Calculated properties

Crystal, Symmetry, System, Theory, Remark, Result, expt.
LaSbP2, Cm, -, PBEsol+D3(BJ), doubtful: it includes the strain energy of another functional's geometry, E_f -0.74 eV per atom, -
tetragonal PtTl2Cl4Br2, I4/mmm, "(101) slab, 22.8 Å thin film", PET-MAD-S 1.6 (machine-learned potential), -, surface formation energy 0.09 J/m2, -
monoclinic Sc10Sb5As3Se2, Pm, -, HSE06 hybrid DFT, -, N(E) within ~0.4 eV of E_F 0.237 states/eV per atom; ΔE_mix vs. I4/m Sc5Sb4Se and I4/m Sc5As4Se 24.02 meV/atom, -
hexagonal Sn3TiSr, P63/mmc, -, r2SCAN+SOC, -, N(E) within ~0.4 eV of E_F 0.601 states/eV per atom, -
HgZn3S3Se, R3m, "(11-20) surface, 7.8 Å film", HSE06 hybrid DFT, -, calculated smallest valence-to-conduction band gap at the same k-point 2.632 eV, -
Hf5Sn3, P63/mcm, -, r2SCAN+D3(BJ)-ATM+SOC, -, N(E) within ~0.4 eV of E_F 0.568 states/eV per atom, -
tetragonal Ga2Sr3O6, I4/mmm, "(101) slab, 3.8 Å thin film", HSE06 hybrid DFT, -, average nearest-neighbor distance ⟨d_NN⟩ 2.047 angstrom; slab thickness between the outermost nuclei 3.294 angstrom; shortest interatomic distance 1.841 angstrom, -
rhombohedral MoW2Si5C8, R3m, "Ge at the C position (Ge_C) (site 1 of 8), 12.5% Ge substitution", r2SCAN meta-GGA, -, N(E) within ~0.4 eV of E_F 0.376 states/eV per atom, -
orthorhombic V3HfO8, Pmmm, -, optPBE-vdW, -, N(E) within ~0.4 eV of E_F 0.554 states/eV per atom; spin polarisation near the Fermi level 97.46 %; max. atomic spin moment m_s 1.104 Bohr magnetons, -
orthorhombic HgCd2Se2Te, Imm2, "S at the Te position (S_Te), 1/5 substitution", DFT (PBEsol), -, energy of substitution -0.34 eV, -
tetragonal MnNb8, I4/mmm, "neutral N interstitial (N_i), 27 atoms/cell", r2SCAN meta-GGA, -, maximum host-atom displacement 0.313 angstrom, -
BaPd2InAl, P4/nmm, "(100) surface, 4.6 Å film", r2SCAN meta-GGA, -, vacuum work function 2.17 eV, -
Sc3Ni3Li2ZnAl3, Imm2, -, PET-OMat-S (machine-learned potential), -, bulk modulus K 93 GPa, -
triclinic LuLiSeS, P1, -, PET-MAD-S 1.6 (machine-learned potential), -, E_f -2.02 eV per atom, -
tetragonal Bi2GaIn, I-42d, "(110) slab, 9.2 Å thin film", r2SCAN meta-GGA, -, surface formation energy 0.35 J/m2, -
rhombohedral DyRbO2, R-3m, -, r2SCAN meta-GGA, -, magnetic moment 1.25 μ_B/atom, -
triclinic Ge6SSe4Te, P1, -, DFT (PBEsol), -, a-axis lattice constant 3.939 angstrom; b lattice parameter 6.814 angstrom; lattice constant c 10.71 angstrom, -
NbPt3, Pmmn, -, DFT (PBEsol), -, cell volume per atom 15.4 Å3/atom, NbPt3 (P21/m): volume = 15.35 Å³/atom (diffraction)
Ga4SnSb2Te, I-42m, -, r2SCAN0+SOC, -, calculated largest E_g near the Fermi energy 1.231 eV; calculated energy gap between occupied and unoccupied states 1.231 eV, -
orthorhombic LaBrI2, Cmcm, "two-dimensional (2D) nanosheet, 1L nanosheet", rVV10, -, electron affinity χ 3.95 eV, -
cubic AlScYMg, F-43m, "(110) slab, 7.5 Å thin film", vdW-DF3-opt2, -, vacuum work function 4.02 eV, -
trigonal Ni5Pd, P-3m1, -, DFT-LDA, -, calculated E_g 0.00 eV, -
monoclinic Ag6Ca5Sr, P2/m, "neutral Sr antisite on the Ca site (Sr_Ca) (site 2 of 3), 24-atom supercell, elemental reference states", r2SCAN+rVV10+SOC, doubtful: it includes the strain energy of another functional's geometry, formation energy E_f 0.06 eV, -
tetragonal Cd5OS4, I-4m2, -, SevenNet-0 (machine-learned potential), -, bulk modulus K 58 GPa, -